Simulation summary

GGA-PBE gives KMnS2 (space group C2/c) (remark: without LO-TO splitting) a top optical phonon of 455 cm-1.
PET-MAD-S 1.6 (machine-learned potential) gives a neutral Zr-on-Ir antisite in Zr2Ir (space group I4/mcm) (24-atom cell, Zr-rich) a defect formation energy of 1.10 eV.
GGA-PBEsol gives the V_{S}^0 defect (site 2 of 6) in CdZn5S6 (space group P3m1) (simulation box of 48 atoms) a mean outward shift of the defect site's first shell of neighbours of -0.211 Å and a largest shift of a host atom of 0.610 Å.
r²SCAN gives ordered Ta0.5Nb0.5MoAs4 (space group Cm) a volume of 17.6 Å³/atom.
PET-OMat-S (machine-learned potential) gives TaVSe8 (space group P422) an elastic constant C44 of 25.05 GPa and a highest zone-centre vibration of the computed cell of 275.9 cm⁻¹.
MACE-MPA-0 (machine-learned potential) predicts that a 2D sheet of TiMoTe2Se2 has an energy of mixing from TiMoSe4 and TiMoTe4 as such sheets of -2.570 meV/atom.
HSE06@PBE gives the (11-20) surface of MgZn2O3 (space group P3m1) (9.6 Å film) a calculated smallest direct gap of 3.458 eV. When MgZn2O3 (alloy, P63mc) is measured, the band gap is 3.99 eV (film, optical transmission).
HSE06@PBE gives a (10-10)-oriented surface of zincite (ZnO) (11.2 Å slab) an electron affinity of 4.73 eV. Experiment gives it an electron affinity of 4.6 eV (single crystal, (10-10) face, sputtered and annealed, extrapolated to time zero after annealing, ARUPS).
GGA-PBE gives the Al_{Ni} defect (site 5 of 7) in MnFe2Pd2Ni7 (space group Pm) (14.3% Al substitution) a lattice constant a of 5.271 Å, a lattice constant b of 3.558 Å, a lattice constant c of 8.329 Å, a mean distance from the doped site to its 12 nearest neighbours of 2.609 Å and a change in volume per atom of 2.086 %.
PBE0@PBE predicts that ordered Mg0.5Zn0.5O (space group P3m1) has a calculated widest gap near the Fermi level of 4.008 eV and a calculated gap between filled and empty levels of 4.008 eV. Measurements on Mg0.5Zn0.5O (alloy) find a band gap of 4.5 eV (film).
PBE+D3(BJ) predicts that ordered BeBr1.5Cl0.5 (space group Cm) has a bulk modulus of 10 GPa.
GGA-PBEsol predicts that a (001)-oriented surface of rutile HfO2 (8.0 Å slab) (remark: doubtful: it includes the strain energy of another functional's geometry) has a surface energy of 2.22 J/m2.
RPBE gives a (010)-oriented surface of TiVO4 (space group Cmmm) (9.8 Å slab) a work function of 5.09 eV.
GGA-PBE gives Si substituting for N in zinc-blende GaN (space group F-43m) (1 in 16) a net spin moment of the cell of 0.925 μB and a largest spin moment on one atom of 0.138 μB.
GGA-PBEsol predicts that NiAl3 (space group C2/m) has an energy of formation of -0.23 eV/atom. Experiment gives NiAl3 (Pnma) a formation enthalpy of -150.6 kJ/mol, or -0.3902 eV/atom.
rev-vdW-DF2 gives ScGeSbTeSe3 (space group Pm) an energy of formation of -0.72 eV/atom.
DFT-LDA gives the V_{Se}^0 defect in scheelite-type CaSeO4 (relative to the pure elements, supercell of 24 atoms) (remark: doubtful: it includes the strain energy of another functional's geometry) a defect formation energy of 4.52 eV.
GGA-PBE gives a (010)-oriented surface of PtAuSn8 (space group C222) (17.6 Å slab) a work function of 4.02 eV.
GGA-PBE gives the As_{Si} defect (next to 4 Si) in SnSi2 (space group I-4m2) (25% As substitution) a lattice constant a of 4.321 Å, a lattice constant c of 16.77 Å, a mean distance from the doped site to its 4 nearest neighbours of 2.474 Å and a change in volume per atom of 3.635 %.
GGA-PBEsol predicts that the Zn_{Ni} defect (site 5 of 8) in ordered Ni2Ge0.25Si0.75 (space group Pm) (substitution level 1/16) has a lattice constant a of 4.962 Å, a lattice constant b of 3.747 Å, a lattice constant c of 7.103 Å, a mean distance from the doped site to its 13 nearest neighbours of 2.575 Å and a change in volume per atom of 1.603 %.
GGA-PBE predicts that Ta2VMn3Sn2 (space group Amm2) has a net moment of 0.59 μB/atom.
r²SCAN predicts that Cu substituting for Co in CoAl2O4 (space group Fd-3m) (1 in 8) has a lattice constant a of 8.088 Å, a mean distance from the doped site to its 4 nearest neighbours of 1.978 Å and a change in volume per atom of -0.101 %.
PET-OMat-S (machine-learned potential) predicts that the (10-10) surface of Ta2N (space group P-3m1) (5.4 Å film) has a surface energy of 2.67 J/m2.
r²SCAN predicts that Cu3AgI4 (space group P-43m) (remark: doubtful: it includes the strain energy of another functional's geometry) has an energy of mixing from CuI and AgI in the F-43m structure of 10.54 meV/atom.
GGA-PBEsol gives ordered Sc0.25In0.25Ga0.5BN2 (space group C2) a mean electron mass of 0.51 m_e.
SevenNet-l3i5 (machine-learned potential) gives LaLu3Zr4O14 (space group R-3m) an energy of formation of -3.41 eV/atom.
GGA-PBE gives a film with its surfaces parallel to the (001) planes of MoPt2 (~12 Å thick, outermost Pt replaced by Ni) a density of states within about 0.2 eV of the Fermi level of 1.035 states/eV per atom.
r²SCAN gives α-PbO (space group P4/nmm) a calculated widest gap near the Fermi level of 1.577 eV and a calculated gap between filled and empty levels of 1.577 eV. Experimentally, it has a band gap of 1.9 eV (litharge (α, tetragonal)).
HSE06+D3(BJ) gives Al4P3As (space group R3m) a calculated band gap of 2.04 eV.
SevenNet-l3i5 (machine-learned potential) gives the W_{Ti}^0 defect in TiWN (space group P31m) (relative to the pure elements, supercell of 27 atoms) a defect formation energy of 1.65 eV.
rev-vdW-DF2 predicts that a (110)-oriented surface of NbC (space group F-43m) (8.6 Å slab) (remark: doubtful: it includes the strain energy of another functional's geometry) has a surface energy of 2.22 J/m2. Measurements on NbC (Fm-3m) find a mean surface energy of 2.35 J/m².
GGA-PBE predicts that the Al_{Ge} defect in ordered Sn1.5GeSi0.5N4 (space group Imm2) (substitution level 1/4) has a calculated widest gap near the Fermi level of 0.954 eV and a calculated gap between filled and empty levels of 0.000 eV.